Calculated properties

Calculations on Sb2S2Se (space group R3m) with v2-sregTM yield a conduction-band effective mass of 0.27 m_0.

With DFT (r2SCAN), we obtain for Br2 Cl1 I3 K1 Rb1 Zr1 (space group P1) a density ρ of 3.784 g/cm^3, an average nearest-neighbor distance of 2.838 Å, a lattice parameter along the a axis of 7.594 Å, a unit-cell parameter b of 7.782 Å, a lattice parameter c of 7.890 Å and an average distance from Rb to its 10 nearest neighbors of 3.850 Å.

With DFT (PBEsol), we obtain for Cu4 Hf1 Zn1 (space group F-43m) (remark: doubtful) an electrical resistivity at 300 K of 26.0 μΩ cm.

With vdW-DF-cx, we obtain for Ir1 Si2 (space group Pnnm) (remark: doubtful: it includes the strain energy of another functional's geometry) a formation energy per atom of -0.41 eV per atom.

With SCAN, we obtain for Al1 Cu1 Ni1 Zr1 (space group P-3m1) a density of electronic states g(E) within roughly 0.2 eV on either side of the Fermi level of 0.478 states/eV per atom.

Calculations on chalcopyrite CuTlTe<sub>2</sub> (under biaxial strain of -1% in the (001) plane) with r2SCAN+SOC yield a density of electronic states g(E) within roughly 0.2 eV on either side of the Fermi level of 0.082 states/eV per atom, a strain energy per atom of 1.094 meV per atom and a ⟨σ<sub>∥</sub>⟩ (tension positive) of -0.542 GPa.

Calculations on Ta3Mo2Co (space group P4/mmm) with PET-OMat-S (machine-learned potential) yield a min. optical phonon freq. at Γ (imag. as negative) of 62.39 cm^-1.

With DFT (LDA), we obtain for Ir1 Mo1 Ti1 Zr1 (space group F-43m) a density of electronic states g(E) within roughly 0.2 eV on either side of the Fermi level of 0.813 states/eV per atom and a mean magnitude of the group velocity on the Fermi surface of 3.718 10⁵ m/s.

With DFT (r2SCAN), we obtain for O1 Se3 Sr4 (space group Pmmm) a density ρ of 4.545 g/cm^3, an average nearest-neighbor distance of 2.920 Å, a lattice parameter along the a axis of 4.192 Å, a unit-cell parameter b of 6.112 Å, a lattice parameter c of 8.604 Å and an average distance from the O site to its 6 nearest neighbors of 2.877 Å.

Calculations on Ge1 Hf2 (space group I4/mcm) (+4.5% strain along [100], no Poisson relaxation) with PET-OMat-S (machine-learned potential) yield a strain energy per atom of 26.55 meV per atom and a uniaxial stress (tension positive) of 9.493 GPa.

As measured, As4 Ga5 P1 (alloy, F-43m) has a band gap of 1.62 eV (300 K). Calculations on As4 Ga5 P1 (space group I-4) with evGW0@PBEsol yield a calculated direct band gap of 1.640 eV.

Calculations on Ag1 Ca1 La1 S3 (space group P2<sub>1</sub>/m) with PET-OMat-S (machine-learned potential) yield a mean atomic volume of 23.7 Å³/atom.

Calculations on La2Pd2O3N (space group Fmmm) with DFT (r2SCAN) yield a density of electronic states g(E) within roughly 0.2 eV on either side of the Fermi level of 0.203 states/eV per atom.

Calculations on Se1 Zr1 (space group P4/nmm) with DFT (r2SCAN) yield a lattice parameter along the a axis of 3.653 Å, a lattice parameter c of 6.260 Å, a density ρ of 6.768 g/cm^3, an average nearest-neighbor distance of 2.743 Å and an average distance from Se to its 6 nearest neighbors of 2.872 Å.

With DFT (r2SCAN), we obtain for cobalt phosphoselenide (space group P2<sub>1</sub>3) a static relative permittivity of 23.3.

Calculations on C1 Si6 Sn3 (space group Cm) with DFT (PBEsol) yield a calculated energy band gap of 0.00 eV.